crystal & symmetry & method & result & experiment \\
\hline
Cs2ZnGeO4 & I-4 & r2SCAN+U & magnetic moment 0.00 μB per atom & - \\
intermetallic Ca$_{6}$MgAg$_{2}$ & Immm & DFT-r2SCAN & magnetic moment 0.00 μB per atom & - \\
NbPt2 & I4/mmm & DFT-r2SCAN & magnetic moment 0.00 μB per atom & - \\
NaMgVO4 & Pc & DFT-r2SCAN & bulk modulus 36 GPa & - \\
GdCuOSe & P4/nmm & DFT-r2SCAN & density 7.85 g/cm³; energy above competing phases -3 meV/atom; cohesive energy 5.47 eV/atom & - \\
AsFe$_{2}$O$_{5}$ & P2$_{1}$/c & r2SCAN+U & spin polarisation of a current along its best direction 0.0 %; largest altermagnetic splitting 0.00 eV; mean altermagnetic splitting 0.000 eV; lead of the best altermagnetic order over the best other -4.8 meV per magnetic atom & - \\
AsGeRhTc & Pmc2$_{1}$ & DFT-PBEsol & volume 14.9 Å³ per atom & - \\
AsBrHg$_{3}$Se$_{4}$ & P6$_{3}$mc & HSE06+D3 & formation energy -0.31 eV per atom & - \\
Li2CoO2(O2) & P-3m1 & r2SCAN+U & volume 8.2 Å³ per atom & - \\
Fe3SbAs2O12 & P2/c & r2SCAN+U & magnetic moment 0.00 μB per atom & - \\
Tl2Hg3S4 & P1 & r2SCAN+rVV10 & volume 26.2 Å³ per atom & Tl2Hg3S4 (C2/c): volume 25.07 Å³/atom (293 K, diffraction) \\
strontium lanthanum arsenide Sr$_{2}$La$_{3}$As$_{4}$ & P6$_{3}$/mcm & the learned potential PET-MAD, at its own relaxed structure and not DFT's & volume in a learned potential, at its own relaxed structure 29.00 Å³ per atom; formation energy in a learned potential, at its own relaxed structures -1.489 eV per atom; energy above rivals in a learned potential, at its own relaxed structures 111 meV per atom & - \\
PbZr2O6 & P21/c & DFT-r2SCAN & volume 12.7 Å³ per atom & - \\
thorium telluride ThTe$_{2}$ & P-3m1 & r2SCAN+rVV10 & density 6.74 g/cm³; energy above competing phases 79 meV/atom; cohesive energy 5.16 eV/atom & - \\
Ca5B2N4(N3)3 & R-3m & DFT-PBE & magnetic moment 0.00 μB per atom & - \\
O$_{4}$SSr & I4$_{1}$/amd & DFT-PBE & magnetic moment 0.00 μB per atom & - \\
cesium mercury iodide Cs$_{2}$Hg$_{3}$I$_{8}$ & Cm & DFT-PBE & volume 52.7 Å³ per atom & volume 45.23 Å³/atom (294 K, diffraction) \\
ordered MnNi$_{2}$Sn$_{0.5}$Ge$_{0.5}$ & R-3m & DFT-r2SCAN & formation energy -0.26 eV per atom & - \\
intermetallic ErV$_{2}$Ga$_{4}$ & I4/mmm & DFT-PBE & bulk modulus 115 GPa & - \\
strontium chloride SrCl$_{2}$ & Pnma & DFT-PBE & formation energy -2.54 eV per atom & SrCl2 (Fm-3m): formation enthalpy -828.4 kJ/mol (298 K) \\
NiAs-type NiTe & - & DFT-PBE & density 8.32 g/cm³; energy above competing phases 13 meV/atom; cohesive energy 3.76 eV/atom; states at Fermi level 0.68 per eV per atom & density 8.47 g/cm³ (imgreite, calculated from X-ray cell), cohesive energy 660 kJ/mol, or 3.42 eV per atom (heats of formation) \\
yttrium germanide YGe$_{2}$ & I4$_{1}$/amd & DFT-r2SCAN & bulk modulus 76 GPa & - \\
CsAgF5 & P4/nmm & DFT-r2SCAN & magnetic moment 0.00 μB per atom & - \\
lutetium tantalum oxide LuTaO$_{4}$ & Pnc2 & DFT-HSE06 & magnetic moment 0.00 μB per atom & - \\